Calculated properties

With vdW-DF-cx, we obtain for CaSrNI (P-3m1) (-0.5% biaxial strain parallel to (0001)) a volume per atom of 24 Å^3/atom. With M06-SX, we obtain for In2AlPAs2 (Cm) a volume per atom of 25 Å^3/atom. Calculations on the zirconium boride Zr3B4 (Immm) with PET-OMAD-S (machine-learned potential) yield a volume per atom of 12 Å^3/atom. Calculations on hcp Ru (P63/mmc) (+1% uniaxial strain along [1-100]) with r2SCAN meta-GGA yield a volume per atom of 14 Å^3/atom. Experimentally, unstrained Ru (P63/mmc) has a volume of 13.55 Å³/atom (diffraction). Calculations on LaRu2B2 (I4/mmm) with r2SCAN+SOC yield a volume per atom of 16 Å^3/atom. Calculations on K2AgRhH6 (P-3m1) with HSE06 hybrid DFT yield a volume per atom of 15 Å^3/atom. Calculations on intermetallic Sr6Mg3Zn2Cu (Cmmm) with DFT (PBEsol) yield a volume per atom of 31 Å^3/atom. With HSE06 hybrid DFT, we obtain for intermetallic BaMgPd2Zn2 (P-3m1) (-0.5% biaxial strain parallel to (11-20)) a volume per atom of 22 Å^3/atom.